Simulation summary

* TiVO₄ in Cm, No. 8, +2.4% (010) biaxial strain: PBE net magnetization 0.17 μB per atom
* MgSnO3 in C2/m: PBEsol mean bond length between the Mg site and its 4 nearest neighbours 2.024 Å
* ScGe₂SbS₅, ultrathin sheet: PBEsol (remark: doubtful) IP 5.32 eV
* Si5Ge2Sn3 in Cm, +3% biaxial strain in the (001) plane: r2SCAN computed bandgap energy 0.00 eV
* stishovite (silicon dioxide) in P4₂/mnm, No. 136: r2SCAN lowest Γ-point phonon frequency excluding acoustic modes (imaginary reported as negative) 232.4 cm⁻¹, direction-averaged optical dielectric constant 3.258 [measured: SiO2 (α-quartz, P3121): electronic permittivity 2.4]
* PbGeSSe in Pmc21, -0.5% biaxial strain in the (010) plane: PBEsol largest Pb–ligand distance in the first coordination shell 3.553 Å, εzz (z normal to the (010) plane) 0.553 %
* PbSnNCl in R3m, No. 160: PW91 (remark: doubtful) average Fermi velocity 4.768 10⁵ m/s
* Zr₂TiSiO₈ in I-4, No. 82: rigid-ion Morse (force field) bulk modulus 247 GPa
* CoPtGeSi in Pmn21: r2SCAN atomic volume 14.0 Å³/atom
* TiSiC₂ in R3m, No. 160, +0.8% [11-20] uniaxial strain: MACE-MPA-0 (machine-learned potential) atomic volume 11.8 Å³/atom
* calcite-type ferrous carbonate: PBEsol highest spin moment of any atom 3.587 Bohr magnetons [measured: ordered moment 5 μB (calcite type, for Fe, neutron diffraction)]
* wurtzite-derived zinc silicon nitride, ε_biax = +1% in the (001) plane, all other strains zero: PBE+D3(BJ)+U direction-averaged hole mass mh (harmonic mean) 1.192 m₀, strain energy 2.944 meV atom⁻¹, average in-plane stress (σxx + σyy)/2 (tensile > 0) 4.896 GPa
* K2PtC2 in P-3m1, -1% biaxial strain in the (0001) plane: PBE strain energy 1.646 meV atom⁻¹, average in-plane stress (σxx + σyy)/2 (tensile > 0) -0.579 GPa
* SnSi₃Ge₄ in P-4m2, No. 115: r2SCAN lowest Γ-point phonon frequency excluding acoustic modes (imaginary reported as negative) 62.42 cm⁻¹
* rutile-type vanadium difluoride, -1% (001) biaxial strain: mBJ computed bandgap energy 3.73 eV
* K₂AgVSe₄ in Fddd, No. 70, -2% (001) biaxial strain: PBEsol atomic volume 27.0 Å³/atom [measured: unstrained K2AgVSe4 (Fddd): volume 28.67 Å³/atom (diffraction)]